Compound & Symmetry & experiment & Functional & Average volume per atom [Å³ per atom] \\
\hline
orthorhombic ordered Cs$_{2}$AgSb$_{0.5}$P$_{0.5}$ & Amm2, #38 & - & r²SCAN+rVV10 & 37.4 \\
tetragonal MgPd$_{15}$In$_{4}$ & P4/mmm, #123 & - & DFT (r2SCAN) & 15.8 \\
Zr2CoCu & P4/mmm & - & DFT (r2SCAN) & 17.0 \\
Ba2Bi4Sb & I4/mmm & - & r²SCAN+rVV10 & 36.4 \\
hexagonal Ti$_{4}$N$_{3}$S & P6$_{3}$/mmc, #194 & - & DFT (r2SCAN) & 10.7 \\
hexagonal Ni$_{2}$Ge (dinickel germanide) & P6$_{3}$/mmc, #194 & - & DFT (r2SCAN) & 11.5 \\
ScV5Ge5 & C2/m & - & DFT (r2SCAN) & 14.9 \\
triclinic LaMo$_{6}$Se$_{4}$S$_{4}$ & P1, #1 & - & DFT (r2SCAN) & 20.1 \\
tetragonal Sr$_{2}$LaFe$_{2}$O$_{7}$ & I4/mmm, #139 & - & r²SCAN+U & 12.7 \\
triclinic ReP$_{2}$O$_{7}$ & P-1, #2 & - & DFT (r2SCAN) & 13.3 \\
Sr3YCr2O8 & P1 & - & r²SCAN+U & 12.8 \\
tetragonal Pd$_{5}$ZnAl$_{4}$ & P4/mmm, #123 & - & DFT (r2SCAN) & 14.2 \\
SrEuI4 & P2/m & - & r²SCAN+rVV10 & 44.6 \\
tetragonal CoZn$_{8}$ & I4/mmm, #139 & - & DFT (r2SCAN) & 13.4 \\
triclinic Y$_{2}$(SeO$_{3}$)$_{3}$ (yttrium(III) selenite) & P-1, #2 & - & DFT (r2SCAN) & 15.3 \\
tetragonal In$_{14}$GaSn & P4/mmm, #123 & - & DFT (r2SCAN) & 25.9 \\
monoclinic ErI$_{3}$ (erbium(III) iodide) & C2/m, #12 & - & r²SCAN+rVV10 & 41.6 \\
orthorhombic Cu$_{10}$Mn$_{2}$Fe$_{3}$Sn$_{5}$S$_{20}$ & I222, #23 & - & DFT (r2SCAN) & 19.9 \\
C12H22O2 & P21 & - & r²SCAN+rVV10 & 7.8 \\
Ce3Si6N11 & P4bm & - & DFT (r2SCAN) & 12.5 \\
Sc2Rh3Sn & P-3m1 & - & DFT (r2SCAN) & 16.4 \\
monoclinic RbKCdI$_{4}$ & P2$_{1}$/m, #11 & - & r²SCAN+rVV10 & 43.3 \\
MgNiGa4O8 & R3m & - & r²SCAN+U & 10.2 \\
orthorhombic La$_{3}$PdSi$_{3}$ & Imm2, #44 & - & DFT (r2SCAN) & 24.5 \\
monoclinic KCuPdSe$_{5}$ & P2$_{1}$/m, #11 & - & DFT (r2SCAN) & 24.9 \\
tetragonal ScNi$_{12}$Sn$_{3}$ & P4/mmm, #123 & - & DFT (r2SCAN) & 12.5 \\
monoclinic RhZn$_{2}$Ga & P2$_{1}$/m, #11 & - & DFT (r2SCAN) & 14.0 \\
trigonal Pm$_{2}$GeI$_{2}$ & P-3m1, #164 & - & r²SCAN+rVV10 & 34.7 \\
orthorhombic BaAg$_{2}$MnS$_{4}$ & I222, #23 & - & DFT (r2SCAN) & 22.9 \\
tetragonal TiAg$_{4}$ & I4/m, #87 & - & DFT (r2SCAN) & 17.0 \\
monoclinic C$_{6}$H$_{11}$NO$_{2}$ & P2$_{1}$/c, #14 & volume = 8.11 Å³/atom (293 K, diffraction) & r²SCAN+rVV10 & 7.7 \\
tetragonal Zr$_{5}$Co$_{2}$Ge & I4/mcm, #140 & - & DFT (r2SCAN) & 18.7 \\